Simulation summary

lanthanum orthotantalate in C2/c by DFT-r2SCAN => frequency of the highest optical mode at q = 0 neglecting LO–TO splitting 803 cm^-1, Raman efficiency of the most intense line between 120 and 400 cm⁻¹ 178.2 10⁻⁹ per cm and steradian, differential Raman cross-section per unit volume summed over all non-LO lines between 120 and 400 cm⁻¹ 478.9 10⁻⁹ per cm and steradian, peak area of the strongest Raman mode in the 120–400 cm⁻¹ region normalized to the area of the entire spectrum 18 %; vs experiment: LaTaO4 (P21/c): highest zone-centre phonon 832 cm⁻¹ (polycrystal, 97.5% dense, infrared reflectivity fit)
GeBrF in Pna2_1 by r2SCAN+rVV10 => frequency of the highest optical mode at q = 0 neglecting LO–TO splitting 434 cm^-1, Raman shift of the strongest line from 120 to 400 cm⁻¹ 200 cm^-1, Raman efficiency of the most intense line between 120 and 400 cm⁻¹ 1115.7 10⁻⁹ per cm and steradian, differential Raman cross-section per unit volume summed over all non-LO lines between 120 and 400 cm⁻¹ 1637.2 10⁻⁹ per cm and steradian, peak area of the strongest Raman mode in the 120–400 cm⁻¹ region normalized to the area of the entire spectrum 39 %
CsHg5Cl11 in C2/m by r2SCAN+rVV10 => frequency of the highest optical mode at q = 0 neglecting LO–TO splitting 350 cm^-1, Raman shift of the strongest line from 120 to 400 cm⁻¹ 286 cm^-1, Raman efficiency of the most intense line between 120 and 400 cm⁻¹ 763.9 10⁻⁹ per cm and steradian, differential Raman cross-section per unit volume summed over all non-LO lines between 120 and 400 cm⁻¹ 984.7 10⁻⁹ per cm and steradian, peak area of the strongest Raman mode in the 120–400 cm⁻¹ region normalized to the area of the entire spectrum 50 %
CsMgCl3 in P63/mmc by r2SCAN+rVV10 => frequency of the highest optical mode at q = 0 neglecting LO–TO splitting 389 cm^-1, Raman shift of the strongest line from 120 to 400 cm⁻¹ 257 cm^-1, Raman efficiency of the most intense line between 120 and 400 cm⁻¹ 49.8 10⁻⁹ per cm and steradian, differential Raman cross-section per unit volume summed over all non-LO lines between 120 and 400 cm⁻¹ 78.1 10⁻⁹ per cm and steradian, peak area of the strongest Raman mode in the 120–400 cm⁻¹ region normalized to the area of the entire spectrum 55 %
potassium tin trichloride in P2_12_12_1 by r2SCAN+rVV10 => frequency of the highest optical mode at q = 0 neglecting LO–TO splitting 287 cm^-1, Raman shift of the strongest line from 120 to 400 cm⁻¹ 283 cm^-1, Raman efficiency of the most intense line between 120 and 400 cm⁻¹ 423.0 10⁻⁹ per cm and steradian, differential Raman cross-section per unit volume summed over all non-LO lines between 120 and 400 cm⁻¹ 857.2 10⁻⁹ per cm and steradian, peak area of the strongest Raman mode in the 120–400 cm⁻¹ region normalized to the area of the entire spectrum 27 %
elpasolite Cs2NaYBr6 in Fm-3m by r2SCAN+rVV10 => frequency of the highest optical mode at q = 0 neglecting LO–TO splitting 207 cm^-1, Raman shift of the strongest line from 120 to 400 cm⁻¹ 185 cm^-1, Raman efficiency of the most intense line between 120 and 400 cm⁻¹ 39.4 10⁻⁹ per cm and steradian, differential Raman cross-section per unit volume summed over all non-LO lines between 120 and 400 cm⁻¹ 45.2 10⁻⁹ per cm and steradian, peak area of the strongest Raman mode in the 120–400 cm⁻¹ region normalized to the area of the entire spectrum 18 %
BaCu4As2 in R-3m by DFT-r2SCAN => frequency of the highest optical mode at q = 0 neglecting LO–TO splitting 201 cm^-1, lowest optic-mode frequency ω_opt,min 49 cm^-1, frequency of Ba vibrating in phase with its periodic images 84 cm^-1
TiTcH3 in P4/nmm by DFT-r2SCAN => frequency of the highest optical mode at q = 0 neglecting LO–TO splitting 1385 cm^-1, lowest optic-mode frequency ω_opt,min 102 cm^-1, frequency of H vibrating in phase with its periodic images 1218 cm^-1
LiMgIrH6 in F-43m by DFT-r2SCAN => frequency of the highest optical mode at q = 0 neglecting LO–TO splitting 2206 cm^-1, lowest optic-mode frequency ω_opt,min -82 cm^-1
Rb3(CN)2Br in P-3m1 by DFT-r2SCAN => frequency of the highest optical mode at q = 0 neglecting LO–TO splitting 2142 cm^-1, Raman shift of the strongest line from 120 to 400 cm⁻¹ 129 cm^-1, Raman efficiency of the most intense line between 120 and 400 cm⁻¹ 5.4 10⁻⁹ per cm and steradian, differential Raman cross-section per unit volume summed over all non-LO lines between 120 and 400 cm⁻¹ 5.5 10⁻⁹ per cm and steradian, peak area of the strongest Raman mode in the 120–400 cm⁻¹ region normalized to the area of the entire spectrum 3 %
lithium tetrachlorogallate in I-4 by DFT-r2SCAN => frequency of the highest optical mode at q = 0 neglecting LO–TO splitting 367 cm^-1, frequency ω of the phonon with the highest Raman intensity 337 cm^-1, absolute Raman efficiency of the dominant line at wavenumbers greater than 50 cm⁻¹ 122.6 10⁻⁹ per cm and steradian, combined scattering efficiency of all Raman peaks above 50 cm⁻¹ (longitudinal optical phonons omitted) 301.0 10⁻⁹ per cm and steradian, Raman peak area ratio A_strongest/A_total for non-LO modes above 50 cm⁻¹ 41 %
Li2PtH2 in Immm by DFT-r2SCAN => frequency of the highest optical mode at q = 0 neglecting LO–TO splitting 2118 cm^-1, lowest optic-mode frequency ω_opt,min 286 cm^-1, vibrational frequency of H with all other atoms fixed 1208 cm^-1
Li8SrAg in R-3m by DFT-r2SCAN => frequency of the highest optical mode at q = 0 neglecting LO–TO splitting 350 cm^-1, lowest optic-mode frequency ω_opt,min 43 cm^-1, frequency of Sr vibrating in phase with its periodic images 66 cm^-1
PbSeO3 in P21/m by DFT-r2SCAN => frequency of the highest optical mode at q = 0 neglecting LO–TO splitting 793 cm^-1, Raman shift of the strongest line from 120 to 400 cm⁻¹ 120 cm^-1, Raman efficiency of the most intense line between 120 and 400 cm⁻¹ 143.3 10⁻⁹ per cm and steradian, differential Raman cross-section per unit volume summed over all non-LO lines between 120 and 400 cm⁻¹ 397.1 10⁻⁹ per cm and steradian, peak area of the strongest Raman mode in the 120–400 cm⁻¹ region normalized to the area of the entire spectrum 10 %
CaAs3 in P-1 by DFT-r2SCAN => frequency of the highest optical mode at q = 0 neglecting LO–TO splitting 258 cm^-1, lowest optic-mode frequency ω_opt,min 43 cm^-1, frequency of Ca vibrating in phase with its periodic images 155 cm^-1
pyrochlore lutetium dititanate in Fd-3m by DFT-r2SCAN => frequency of the highest optical mode at q = 0 neglecting LO–TO splitting 802 cm^-1, Raman shift of the strongest line from 120 to 400 cm⁻¹ 305 cm^-1, Raman efficiency of the most intense line between 120 and 400 cm⁻¹ 689.3 10⁻⁹ per cm and steradian, differential Raman cross-section per unit volume summed over all non-LO lines between 120 and 400 cm⁻¹ 826.8 10⁻⁹ per cm and steradian, peak area of the strongest Raman mode in the 120–400 cm⁻¹ region normalized to the area of the entire spectrum 59 %
tetragonal lanthanum oxide chloride in P4/nmm by DFT-r2SCAN => frequency of the highest optical mode at q = 0 neglecting LO–TO splitting 464 cm^-1, Raman shift of the strongest line from 120 to 400 cm⁻¹ 318 cm^-1, Raman efficiency of the most intense line between 120 and 400 cm⁻¹ 145.1 10⁻⁹ per cm and steradian, differential Raman cross-section per unit volume summed over all non-LO lines between 120 and 400 cm⁻¹ 259.2 10⁻⁹ per cm and steradian, peak area of the strongest Raman mode in the 120–400 cm⁻¹ region normalized to the area of the entire spectrum 33 %
CoNiSi4 in P4/mmm by DFT-r2SCAN => frequency of the highest optical mode at q = 0 neglecting LO–TO splitting 434 cm^-1, lowest optic-mode frequency ω_opt,min 193 cm^-1, root mean square phonon frequency ω_rms 300 cm^-1
SrIrGe3 in I4mm by DFT-r2SCAN => frequency of the highest optical mode at q = 0 neglecting LO–TO splitting 235 cm^-1, lowest optic-mode frequency ω_opt,min 99 cm^-1, frequency of Sr vibrating in phase with its periodic images 119 cm^-1
nitrate of potash in R3m by DFT-r2SCAN => frequency of the highest optical mode at q = 0 neglecting LO–TO splitting 1374 cm^-1, Raman shift of the strongest line from 120 to 400 cm⁻¹ 138 cm^-1, Raman efficiency of the most intense line between 120 and 400 cm⁻¹ 145.5 10⁻⁹ per cm and steradian, differential Raman cross-section per unit volume summed over all non-LO lines between 120 and 400 cm⁻¹ 186.5 10⁻⁹ per cm and steradian, peak area of the strongest Raman mode in the 120–400 cm⁻¹ region normalized to the area of the entire spectrum 57 %
CsRb2VO4 in I-42m by DFT-r2SCAN => frequency of the highest optical mode at q = 0 neglecting LO–TO splitting 825 cm^-1, position of the strongest IR band 784 cm^-1, IR intensity ratio I_max/ΣI 55 %, maximum IR mode intensity 1991 km/mol per formula unit, volume-normalised total infrared band strength 20.57 km/mol per Å³
K2Li2SiSe4 in C222 by DFT-r2SCAN => frequency of the highest optical mode at q = 0 neglecting LO–TO splitting 463 cm^-1, frequency ω of the phonon with the highest Raman intensity 216 cm^-1, absolute Raman efficiency of the dominant line at wavenumbers greater than 50 cm⁻¹ 487.7 10⁻⁹ per cm and steradian, combined scattering efficiency of all Raman peaks above 50 cm⁻¹ (longitudinal optical phonons omitted) 963.0 10⁻⁹ per cm and steradian, Raman peak area ratio A_strongest/A_total for non-LO modes above 50 cm⁻¹ 51 %
ScRh3 in Pm-3m by DFT-r2SCAN => frequency of the highest optical mode at q = 0 neglecting LO–TO splitting 239 cm^-1, lowest optic-mode frequency ω_opt,min 152 cm^-1, frequency of Sc vibrating in phase with its periodic images 204 cm^-1
perovskite-type rubidium niobate in Amm2 by DFT-r2SCAN => frequency of the highest optical mode at q = 0 neglecting LO–TO splitting 641 cm^-1, Raman shift of the strongest line from 120 to 400 cm⁻¹ 347 cm^-1, Raman efficiency of the most intense line between 120 and 400 cm⁻¹ 489.0 10⁻⁹ per cm and steradian, differential Raman cross-section per unit volume summed over all non-LO lines between 120 and 400 cm⁻¹ 1270.9 10⁻⁹ per cm and steradian, peak area of the strongest Raman mode in the 120–400 cm⁻¹ region normalized to the area of the entire spectrum 16 %